Computed values

optB88-vdW predicts that the (11-20) surface of CdSnPAs [R3m] (8.5 Å film) has an ionization potential of 5.04 eV.
PW91 gives the (0001) face of dhcp aluminium (16.4 Å slab) a density of states within about 0.2 eV of the Fermi level of 0.475 states/eV per atom.
MACE-MPA-0+D3(BJ) (machine-learned potential) gives CuInSSe [Cc, no. 9] a formation energy of -0.48 eV/atom.
DFT (PBE) gives the (100) face of HfTiN2 [P4/nmm, no. 129] (7.8 Å slab) a work function of 3.54 eV.
rev-vdW-DF2 predicts that CaMgCuS3 [P-62m, no. 189] (remark: doubtful) has a density of states within about 0.4 eV of the Fermi level of 0.511 states/eV per atom.
DFT (PBE) gives Al_{Ge} in Ge (germanium) (substituted fraction x = 1/32) a computed gap between filled and empty levels of 0.000 eV.
DFT (LDA) gives AlInGa6N8 [Cm, no. 8] an electron effective mass of 0.17 m_e.
PBEsol+SOC predicts that α-Zr [P63/mmc] has a density of states within about 0.2 eV of the Fermi level of 1.008 states/eV per atom and a mean Fermi velocity of 3.363 10⁵ m/s.
PET-OMAD-S (machine-learned potential) predicts that LiZnSb [P63mc] has a volume of 19.8 Å³/atom.
WC predicts that N_{O} in PbSb2O6-type calcium metaantimonate [P-31m, no. 162] (16.7% N doping) has a net spin moment of the cell of 1 μB and a largest spin moment on one atom of 0.305 μB.
DFT (LDA) predicts that the (110) surface of CsCl-type LiAg [Pm-3m] (6.7 Å film) (remark: doubtful: it includes the strain energy of another functional's geometry) has a surface energy of 0.82 J/m2.
DFT (PBEsol) gives the (110) face of ZnTe (zinc telluride) (4.4 Å slab) an ionization potential of 5.42 eV. In the lab, it shows an ionisation energy of 5.76 eV ((110) face).